Computed values

monoclinic NaNiO2, -1.2% biaxial strain in the (001) plane by PBEsol → cell volume per atom 9.6 Å3/atom; vs expt.: unstrained NaNiO2 (C2/m): volume 9.98 Å³/atom (diffraction)
Zr2VRu3Si3 [Amm2, no. 38] by MACE-MPA-0 (machine-learned potential) → minimum optical phonon frequency ω_min at the Γ point (imaginary modes negative) 112.0 cm-1
Ba2BiTaO6 [R-3, no. 148], -1% biaxial strain in the (0001) plane by MACE-MPA-0 (machine-learned potential) → cell volume per atom 16.2 Å3/atom
AgAuF4 [I4/mcm], -1% biaxial strain in the (001) plane by PET-OMat-S+D3(BJ) (machine-learned potential) → cell volume per atom 14.9 Å3/atom; vs expt.: unstrained AgAuF4 (I4/mcm): volume 15.12 Å³/atom (diffraction)
Te2Nb2O9 [Fdd2, no. 43] by HSE06 → calculated electronic band gap 4.09 eV
ordered SnZr0.5Hf0.5O3 [R3m, no. 160] by PBEsol → electron effective mass 0.40 m_0
LiBSe2 [P3m1, no. 156] by MACE-MPA-0 (machine-learned potential) → cell volume per atom 18.8 Å3/atom
ordered Cs0.5Li1.5O [P-3m1, no. 164] by r2SCAN → electron effective mass 0.50 m_0
GeBiSbTe4, two-dimensional (2D) nanosheet by r2SCAN (remark: doubtful) → ionization potential (IP) 4.78 eV
BiSbTe3 [P21/m], -0.5% biaxial strain in the (001) plane by PBE+D3(BJ) → lattice constant a 7.446 angstrom, cell parameter along the b axis 4.288 angstrom, c 10.52 angstrom, theoretical density 7.240 g/cm3, average nearest-neighbour interatomic distance 3.017 angstrom, minimum first-shell coordination distance d_min of Te 2.935 angstrom
InGa2N3 [I-4m2], +2% uniaxial strain along [001] by GW (G0W0 from PBE) → calculated lowest direct bandgap 1.364 eV
β-Ge3N4 [P63/m] by HSE06@PBE → calculated electronic band gap 3.14 eV